We ran r2SCAN meta-GGA on BeZn8As6 (P-1) and found that its V/N is 20 A^3/atom.
We ran r2SCAN+U on KCuO2 (P4/mbm) and found that its ρ is 4.01 g/cc and its E_hull (compound itself excluded from the hull) is 59 meV per atom.
We ran HSE06 hybrid DFT on B3As2P (I-4m2) and found that its formation energy from the elements is -0.2 eV/atom.
When MgZn2O3 (Cmc21) is calculated with HSE06+D3, the calculated minimum direct band gap is 3.50 eV, the ρ is 4.84 g/cc and the E_hull (compound itself excluded from the hull) is 52 meV per atom. Measurements on MgZn2O3 (alloy, P63mc) find a band gap of 3.99 eV (film, optical transmission).
We ran r2SCAN meta-GGA on ordered Zr0.5Ti0.5O2 (P2/c) and found that its ρ is 4.37 g/cc, its E_hull (compound itself excluded from the hull) is 50 meV per atom and its cohesive energy of the solid is 7.11 eV/atom. Experiment gives Zr0.5Ti0.5O2 (orthorhombic, Pbcn) a density of 5.06 g/cm³.
When the YZrRu (201) surface (Pnma) is calculated with DFT (PBEsol), the surface energy per unit area is 1.4 J/m2.
When Y2Os3Ge5 (C2/c) is calculated with r2SCAN, with independent particles, the extinction coefficient k of the film at 193 nm is 2.48, the n_film(193 nm) is 2.15 and the absorber thickness for OD = 3 at λ = 193 nm is 42 nm.
We ran HSE06 hybrid DFT on Cu2S (P63/mcm) and found that its V/N is 17 A^3/atom. Experiment gives Cu2S (P43212) a volume of 15.02 Å³/atom (diffraction).
We ran DD-RSH-CAM with spin-orbit coupling on chalcopyrite CdSiAs2 (I-42d) and found that its calculated E_g^dir − E_g (DD-RSH-CAM) is 0.00 eV.
We ran DFT (PBEsol) on Be9O6N2 (P63/mmc) and found that its calculated minimum direct band gap is 4.79 eV.
We ran r2SCAN, from the Fermi surface on HoScGa (Pnma) and found that its average plasma frequency ω_p is 2.09 eV.
When CoNi (R-3m) is calculated with r2SCAN meta-GGA, the V/N is 11 A^3/atom.